Compound  Space group  System  Functional  Remark  Result  lab value
LiZrNbCo  Pmm2  -  DFT (r2SCAN)  -  average DOS within approximately ±0.2 eV of the Fermi level 0.862 states/eV per atom  -
orthorhombic lithium orthoantimonate  Pmn2_1, no. 31  -  DFT (PBE)  -  volume per atom 11.8 Å³ per atom  Li3SbO4 (P2/c): volume = 9.49 Å³/atom (293 K, diffraction)
hexagonal CdHfIn2O6  P-6m2, no. 187  -  SevenNet-l3i5 (machine-learned potential)  without LO-TO splitting  ω_max(Γ) 670 cm^-1  -
orthorhombic KLaO6Zr2  Amm2, no. 38  -  DFT (PBEsol)  -  frequency of the lowest Γ-point optical mode (negative values denote imaginary frequencies) -27.52 cm^-1  -
monoclinic ordered Ga0.75Al0.25As0.5Sb0.5  Cm, no. 8  -  DFT (PBEsol)  -  aggregate shear-wave velocity V_S 2.628 km/s; Debye characteristic temperature from elastic data 294.8 K  -
Ag2CO3  P21/m  +4.5% biaxial strain in the (100) plane  DFT (r2SCAN)  without LO-TO splitting  ω_max(Γ) 1488 cm^-1  -
hexagonal antimony trichloride  P6_3, no. 173  -  AM05  doubtful: it relaxed to a cell whose proportions differ from the given one's by over 8%  volume per atom 39.1 Å³ per atom  -
tetragonal LaTaTe  P4/nmm, no. 129  -  DFT (PBE)  -  average DOS within approximately ±0.2 eV of the Fermi level 1.596 states/eV per atom  -